First-principles data

Y2AlN3 (Immm) by PET-MAD-S 1.6 (machine-learned potential) => bulk modulus 170 GPa
NaLaVO4 (I4mm) by PET-OMat-S (machine-learned potential) => bulk modulus 122 GPa
MgSiN2 (P3m1) by PET-OMat-S (machine-learned potential) => elastic constant C44 65.20 GPa, Poisson's ratio (Hill average) 0.255, longitudinal speed of sound in a polycrystal 9.268 km/s, transverse speed of sound in a polycrystal 5.317 km/s, elastic Debye temperature 788.3 K [observed: MgSiN2 (Pna21): Poisson's ratio = 0.237 (ceramic), longitudinal speed of sound = 10.33 km/s (polycrystal), transverse speed of sound = 5.99 km/s (polycrystal), Debye temperature = 900 K (polycrystal, from elastic constants)]
AgCuRu2 (Pmmm) by DFT (PBE) => density of states within about 0.2 eV of the Fermi level 1.252 states/eV per atom, mean Fermi velocity 3.319 10⁵ m/s
GaBNAs (P3m1), on the lattice of GaBNP by rev-vdW-DF2 => density of states within about 0.2 eV of the Fermi level 0.251 states/eV per atom, mean Fermi velocity 9.650 10⁵ m/s
Sc2AlN3 (Immm) by DFT (PBE) => shear modulus (Hill average) 147.6 GPa, Young's modulus (Hill average) 357.9 GPa
TiSn2SSe5 (P3m1), +3% uniaxial strain along [11-20] by PBE+D3(BJ) => volume 23.7 Å³ per atom
Ba2Pd4PAs3 (P4mm) by DFT (PBE) (remark: doubtful) => density of states within about 0.2 eV of the Fermi level 0.406 states/eV per atom
LuCrAsS (P4/nmm) by DFT (PBEsol) => formation energy -0.85 eV per atom
L12 NbRu3 (Pm-3m) by CHGNet 0.3.0 (machine-learned potential) => lowest optical phonon at the zone centre (negative if imaginary) 43.81 cm⁻¹
M'-type GdTaO4, +4.5% biaxial strain in the (100) plane by DFT (PBEsol) => volume 13.2 Å³ per atom [observed: unstrained GdTaO4 (P2/c): volume = 12.61 Å³/atom (diffraction)]
VSn2Se6 (P-3m1) by rev-vdW-DF2 => lattice constant a 3.755 Å, lattice constant c 17.79 Å, density 5.827 g/cm³, mean distance to the nearest neighbour 2.668 Å
Nb2AsP (Pc), +1.5% uniaxial strain along [001], other dimensions held by DFT (PBEsol) => energy relative to the unstrained cell 3.251 meV/atom, uniaxial stress, positive in tension 4.164 GPa
SrTiO3 (Imma), -1.6% biaxial strain in the (001) plane by rigid-ion Morse (force field) (remark: doubtful) => volume 11.8 Å³ per atom [observed: unstrained SrTiO3 (Pm-3m): volume = 11.85 Å³/atom (diffraction)]
Y2Sc3N5 (R-3m) by PET-OMat-S (machine-learned potential) => volume 12.8 Å³ per atom
SnO, isolated sheet, -0.5% biaxial strain in its plane by DFT (PBE) (remark: doubtful: the differences between the cells may be largely numerical noise or rounding; without LO-TO splitting) => highest zone-center phonon frequency 553 cm⁻¹